First-principles data

At the r²SCAN+D3(BJ) level, rhombohedral InSbSe3 (space group R3m, #160) (+1.5% (0001) biaxial strain, out-of-plane dimension fixed) shows a directional harmonic mean hole mass ⟨1/mh*⟩⁻¹ of 0.579 mₑ, a strain energy of 4.383 meV/atom and an average in-plane stress (σxx + σyy)/2 (tensile > 0) of 1.728 GPa.
According to PBE, KTaO3 (space group R-3) has a minimum optical phonon frequency ω_min at the Γ point (imaginary modes negative) of 95.08 cm⁻¹.
At the PBEsol level, Fe2AsBr (space group R-3m) shows a density of states within about 0.2 eV of the Fermi energy of 1.356 states/eV per atom, a Fermi velocity averaged over the Fermi surface of 1.793 10⁵ m/s and a spin polarization near EF of -59.99 %.
At the LDA level, monoclinic Ni3PtSi4 (space group Pm, #6) (remark: doubtful: it includes the strain energy of another functional's geometry) shows a ΔHf of -0.59 eV per atom.
At the r²SCAN level, rhombohedral silver indium disulfide (AgInS2) (space group R-3m, #166) shows a ΔHf of -0.53 eV per atom.
According to r²SCAN+rVV10, monoclinic PdPtGeSi (space group Pm, #6) (remark: doubtful: it includes the strain energy of another functional's geometry) has a ΔHf of -0.54 eV per atom.
At the r²SCAN level, orthorhombic WGeO4 (space group Pnna, #52) (+1% (010) biaxial strain, out-of-plane dimension fixed) shows a strain energy of 1.305 meV/atom and an average in-plane stress (σxx + σyy)/2 (tensile > 0) of 1.975 GPa.
At the PBEsol level, hexagonal MnAg6O4 (space group P63mc, #186) (fixed Na6MnO4 cell) (remark: doubtful) shows a density of states within about 0.4 eV of the Fermi energy of 0.186 states/eV per atom.
At the rev-vdW-DF2 level, trigonal WSeTe (space group P-3m1, #164) shows a cell volume per atom of 23.0 Å^3/atom.
At the optB88-vdW level, trigonal CoRh7Ru6 (space group P3m1, #156) (under biaxial strain of +2% in the (0001) plane) shows a magnetization M of 0.11 Bohr magnetons per atom.
At the WC level, orthorhombic CoFeB2 (space group Pmc21, #26) (under biaxial strain of -3.6% in the (001) plane) shows a magnetization M of 0.28 Bohr magnetons per atom.
According to MACE-MPA-0 (machine-learned potential), cubic Fe3Mn (space group Pm-3m, #221) has a compression modulus of 103 GPa.
At the PBEsol level, rhombohedral CrZr2HfF12 (space group R-3m, #166) (under biaxial strain of +3.6% in the (0001) plane) shows a cell volume per atom of 18.0 Å^3/atom.
According to MACE-MPA-0 (machine-learned potential), trigonal WZrK2Cl6 (space group P-3m1, #164) (remark: doubtful: it relaxed to a cell whose proportions differ from the given one's by over 8%) has a ΔHf of -1.31 eV per atom.
At the CHGNet 0.3.0+D3(BJ) (machine-learned potential) level, trigonal Al2GaPAs2 (space group P3m1, #156) (under biaxial strain of +0.75% in the (0001) plane) shows a cell volume per atom of 21.7 Å^3/atom.
According to HSEsol, monoclinic Zn2MgS3 (space group Cm, #8) (Cm-type ordering) has a computed VBM–CBM gap of 3.65 eV.
According to PBEsol, orthorhombic Sn2CuAu (space group Imm2, #44) has a density of states within about 0.2 eV of the Fermi energy of 0.338 states/eV per atom.
At the TPSS level, orthorhombic Ag2Mo5 (space group Fmmm, #69) (under biaxial strain of -2.25% in the (001) plane) shows a density of states within about 0.2 eV of the Fermi energy of 0.699 states/eV per atom.
At the r²SCAN level, In2GaAs2Sb (space group P3m1) shows a density of states within about 0.2 eV of the Fermi energy of 0.042 states/eV per atom.
Experiment gives unstrained Co3ScB2 (P6/mmm) a volume of 10.27 Å³/atom (diffraction). According to PET-MAD-S 1.6 (machine-learned potential), hexagonal Co3ScB2 (space group P6/mmm, #191) (under biaxial strain of +1.5% in the (11-20) plane) has a cell volume per atom of 10.2 Å^3/atom.
According to PET-OMAD-S (machine-learned potential), Zr2TaNbSi4 (space group P2/m) (+2% biaxial strain in the (100) plane) has a cell volume per atom of 17.8 Å^3/atom.
At the WC level, Li2LaSn (space group Fm-3m) shows a density of states within about 0.2 eV of the Fermi energy of 0.367 states/eV per atom and a Fermi velocity averaged over the Fermi surface of 6.160 10⁵ m/s.
At the PBEsol level, rhombohedral InB2P3 (space group R3, #146) shows a directional harmonic mean hole mass ⟨1/mh*⟩⁻¹ of 0.337 mₑ.
According to PBE, beta-tridymite silicon(IV) oxide (remark: doubtful) has a directional harmonic mean hole mass ⟨1/mh*⟩⁻¹ of 1.494 mₑ.